First-principles data

formula & symmetry & system & experimental value & theory & remark & result \\
\hline
Eu2Ag2Ge3 & Cmcm & - & - & PBE+U & - & largest on-site spin moment 6.730 μB \\
Janus SnSSe & P3m1 & - & - & GW (G0W0@PBE) & - & calculated smallest valence-to-conduction band gap at the same k-point 1.937 eV \\
LaScAl$_2$O$_6$ & P4/mmm & - & - & GGA-PBE & - & volumetric mass density 5.340 g/cm³; nearest-neighbor distance averaged over all atoms 2.015 Å; cell length a 5.284 Å; cell parameter along the c axis 3.718 Å; Sc-site bond length averaged over the 12 nearest neighbours 2.613 Å \\
SmCoNi$_3$C & P6/mmm & - & - & GGA-PBE & - & V/N 12.6 Å3/atom \\
chalcopyrite magnesium silicon nitride & I-42d & +1.6% strain along the [001] axis, no transverse cell relaxation & - & r²SCAN & - & E$_{strained}$ − E$_{unstrained}$ 1.791 meV atom⁻¹; σ$_{uniaxial}$ (tensile > 0) 3.395 GPa \\
Sn2ZnTe3 & P-3m1 & - & - & SevenNet-0 (machine-learned potential) & - & heat of formation -0.28 eV/atom \\
Na$_3$NbS$_4$ & P-43m & - & - & SevenNet-l3i5 (machine-learned potential) & - & V/N 41.3 Å3/atom \\
Hf$_3$Ti$_2$CrN$_6$ & Pm & - & - & r²SCAN & doubtful: the run may have ended in a false, metastable or unconverged electronic or spin state & magnetic moment per atom 0.04 μB per atom \\
TiZrSi$_2$O$_8$ & I-4m2 & - & - & DFT-LDA & - & calculated energy gap 2.37 eV \\
chalcopyrite ZnGeP2 & I-42d & - & volume = 20.05 Å³/atom (diffraction) & GGA-PBE & - & V/N 20.6 Å3/atom \\
AgCu$_2$Al$_3$ & P2/m & - & - & r²SCAN & - & V/N 14.3 Å3/atom \\
Ag$_3$Cu$_3$N$_2$ & P-4m2 & ε_[110] = -1.5%, uniaxial & - & PET-OMat-S (machine-learned potential) & - & E$_{strained}$ − E$_{unstrained}$ 0.486 meV atom⁻¹; σ$_{uniaxial}$ (tensile > 0) -0.620 GPa \\